First-principles data

Compound, Symmetry, System, Method, Remark, Result, experiment
B8 aluminum arsenide, -, -2.4% biaxial strain in the (0001) plane, HSE06, -, volume 17.4 Å³/atom, unstrained AlAs (F-43m): volume = 22.67 Å³/atom (diffraction)
Be2Zn3Se5, R3m, -, DD-r2SCANH, -, calculated band gap 3.48 eV, -
ordered Hf0.5Zr1.5Ni, P4mm, -, PET-OMat-S (machine-learned potential), -, lowest optical phonon at the zone centre (negative if imaginary) 53.80 cm⁻¹, -
Ca3Ag2Zn, Cmmm, -, LDA, -, volume 22.7 Å³/atom, -
RbLiCdS2, P3m1, -, r2SCAN, -, density 3.621 g/cm³; mean distance to the nearest neighbour 2.678 Å; lattice constant a 4.222 Å; lattice constant c 7.989 Å; mean distance from the Rb site to its 18 nearest neighbours 3.818 Å, -
NaCuHgHfSSe3, P1, -, PBEsol0, -, volume 25.7 Å³/atom, -
WTaGeSi3, Amm2, -, PET-MAD-S 1.6 (machine-learned potential), -, energy of formation -0.22 eV/atom, -
YSc2AlN4, Pmmm, -, TASK, -, hole mass (harmonic mean over directions) 0.415 m_e, -
BaZnO2, Cmcm, -1% biaxial strain in the (001) plane, HSE06, -, longest distance from Ba to its first shell of neighbours 2.739 Å; strain normal to the (001) plane 0.687 %, -
Sn7S2Se2Te3, R-3m, -, PET-OMat-S (machine-learned potential), -, volume 29.0 Å³/atom, -
γ-titanium aluminide, -, -, optB88-vdW, -, volume 16.1 Å³/atom, -
Ba2AgO2Cl, R-3m, -, PBEsol, -, lowest optical phonon at the zone centre (negative if imaginary) 44.76 cm⁻¹; mean lattice thermal conductivity at 300 K 3.047 W/(m K); lattice thermal conductivity across the c axis at 300 K 3.269 W/(m K); lattice thermal conductivity along the c axis at 300 K 2.604 W/(m K); mean lattice thermal conductivity at 300 K with a single isotope of each element 3.067 W/(m K), -
K2GaF5, P4/mmm, -, PBEsol+D3(BJ), -, energy of formation -2.82 eV/atom, -
MgCuAgHfTe4, I-4, -, LDA, doubtful: it includes the strain energy of another functional's geometry, energy of mixing from MgCu2HfTe4 and MgAg2HfTe4 in the I-42m structure -8.214 meV/atom, -
FeSn4, I4/mmm, -, HSE06, -, calculated band gap 0.00 eV, -
SnGe3Te4, Pm-3m, -, SCAN+rVV10, -, calculated band gap 0.00 eV, -
BaPdO3, Pm-3m, -, PBEsol, -, volume 13.1 Å³/atom, -
LaCoH6, R-3m, -, PBEsol, -, mean electron mass 0.70 m_e, -
zinc-blende boron arsenide, -, -, PBEsol, -, volume 13.6 Å³/atom, volume = 13.63 Å³/atom (diffraction)
MgBi2F12, P-1, -, r2SCAN+rVV10, -, volume 13.2 Å³/atom, -
PtCuZn4, C2/m, -, r2SCAN, -, volume 13.6 Å³/atom, -
Sn2ClF5, I4mm, on the lattice of Pb2ClF5, HSE06, -, calculated band gap 4.26 eV, -
Hf2Pt2GaSb, I-42d, -, r2SCAN, -, energy of formation -1.08 eV/atom, -
wolframite-type magnesium molybdate, P2/c, -, PBEsol, -, lowest optical phonon at the zone centre (negative if imaginary) 109.7 cm⁻¹, -